{"formula": "hafnium titanium nitride HfTiN2", "sg": "P4/mmm", "case": "-1% biaxial strain in the (001) plane", "xc": "LAK", "theoretical band gap [eV]": 0.00}
{"formula": "MoSeTe", "sg": "P-3m1", "case": "+0.5% biaxial strain in the (0001) plane", "xc": "r2SCAN+rVV10", "theoretical band gap [eV]": 0.53}
{"formula": "niobium tungsten selenide NbW3Se8", "sg": "P-6m2", "case": "+3% biaxial strain in the (0001) plane, other dimensions held", "xc": "GFN1-xTB (tight binding)", "theoretical band gap [eV]": 0.00}
{"formula": "sodium aluminum dioxide (NaAlO2)", "sg": "R-3m", "xc": "rSCAN", "theoretical band gap [eV]": 2.14}
{"formula": "hafnium titanium carbide HfTiC2", "sg": "Pmmn", "case": "+0.75% biaxial strain in the (010) plane", "xc": "PBE", "theoretical band gap [eV]": 0.00}
{"formula": "Li2O6SbTa", "sg": "R3", "xc": "TPSS", "theoretical band gap [eV]": 3.30}
{"formula": "B4In3P7", "sg": "Cm", "case": "at 2 GPa", "xc": "r2SCANh", "theoretical band gap [eV]": 0.60}
{"formula": "LaYTa2O8", "sg": "C2", "xc": "PBE0@PBE", "theoretical band gap [eV]": 6.67}
{"formula": "Au3Cu5Sn8 intermetallic", "sg": "Pm", "case": "+1% uniaxial strain along [001]", "xc": "PBEsol", "theoretical band gap [eV]": 0.00}
{"formula": "NaCl-type strontium monoselenide", "xc": "WC", "theoretical band gap [eV]": 2.04, "experiment": "optical gap 3.73 eV (NaCl type, 300 K, absorption edge)"}
{"formula": "Al2AsP", "sg": "P3m1", "case": "+1.5% biaxial strain in the (10-10) plane", "xc": "GLLB-SC", "theoretical band gap [eV]": 2.69}
{"formula": "SSeSn2", "sg": "Pmn2_1", "case": "-1% uniaxial strain along [001]", "xc": "HSE06", "theoretical band gap [eV]": 1.11}
{"formula": "cesium manganese triiodide (CsMnI3)", "sg": "P6_3/mmc", "xc": "r2SCAN+rVV10", "theoretical band gap [eV]": 2.77}
{"formula": "inverse spinel magnesium gallium oxide", "sg": "Imma", "case": "+2.25% uniaxial strain along [001]", "xc": "HSE06@PBE", "theoretical band gap [eV]": 4.31}
{"formula": "2H-cadmium diiodide", "xc": "HSE06", "theoretical band gap [eV]": 3.17, "experiment": "band gap 3.48 eV (an indirect gap, at 77 K, by optical absorption, on a single crystal)"}
{"formula": "zinc-blende cadmium monosulfide", "sg": "F-43m", "case": "+1.5% biaxial strain in the (110) plane", "xc": "PBE0", "theoretical band gap [eV]": 2.49, "experiment": "unstrained CdS (sphalerite, F-43m): band gap 2.4 eV"}
{"formula": "zirconium tantalum tin sulfide ZrTa2SnS8", "sg": "P2", "xc": "rev-vdW-DF2", "theoretical band gap [eV]": 0.00}
{"formula": "AlAsGa3P3", "sg": "Cm", "case": "+1.6% biaxial strain in the (001) plane", "xc": "HSE06@PBE", "theoretical band gap [eV]": 1.99}
{"formula": "rubidium potassium niobium oxide RbKNb2O6", "sg": "P4/mmm", "case": "-1.6% uniaxial strain along [001]", "xc": "B3LYP", "theoretical band gap [eV]": 3.15}
{"formula": "indium aluminum oxide InAlO3", "sg": "Imma", "xc": "optB88-vdW", "theoretical band gap [eV]": 1.78}
{"formula": "rock-salt BaTe", "sg": "Fm-3m", "xc": "PW91+SOC", "theoretical band gap [eV]": 1.31}
{"formula": "Bi3SbSeTe5", "sg": "Cm", "xc": "PBE0@PBE", "theoretical band gap [eV]": 0.88}
{"formula": "wurtzite cadmium(II) selenide", "sg": "P6_3mc", "case": "+0.75% shear strain between [11-20] and [1-100]", "xc": "LAK", "theoretical band gap [eV]": 1.63, "experiment": "unstrained CdSe (P63mc): band gap 1.7 eV (bulk)"}
{"formula": "ScTaO4", "sg": "P-4m2", "case": "at 7.5 GPa", "xc": "GLLB-SC", "theoretical band gap [eV]": 4.84}
{"formula": "gallium aluminum phosphide Ga7AlP8", "sg": "P-4m2", "case": "on the lattice of Ga7AlAs8", "xc": "PBE", "theoretical band gap [eV]": 1.05}
{"formula": "HINaRb", "sg": "P4mm", "case": "+2% uniaxial strain along [001], other dimensions held", "xc": "GW (G₀W₀@LDA)", "theoretical band gap [eV]": 5.30}
{"formula": "ZnSnO2", "sg": "P4mm", "xc": "MS2", "theoretical band gap [eV]": 1.53}
{"formula": "MgZnO2", "sg": "C2/m", "case": "+3% uniaxial strain along [010], other dimensions held", "xc": "r²SCAN", "theoretical band gap [eV]": 2.53, "experiment": "Mg0.5Zn0.5O (alloy): band gap 4.5 eV (film, metastable solid solution)"}
{"formula": "AlGaSb2", "sg": "P3m1", "xc": "HSE06@PBE", "theoretical band gap [eV]": 0.76}
{"formula": "wurtzite lithium chloride", "xc": "HSE06+D3(BJ)", "theoretical band gap [eV]": 7.40, "experiment": "LiCl (Fm-3m): band gap 9.5 eV (approximate, exciton absorption not clearly separated, optical absorption)"}
{"formula": "manganous sulfide (MnS)", "sg": "P6_3/mmc", "case": "-3.6% uniaxial strain along [0001]", "xc": "r²SCAN", "theoretical band gap [eV]": 0.78}
{"formula": "t-tellurium", "xc": "rVV10", "remark": "doubtful: the gap is so narrow that the bands may be crossed or inverted", "theoretical band gap [eV]": 0.12, "experiment": "band gap 0.34 eV (300 K)"}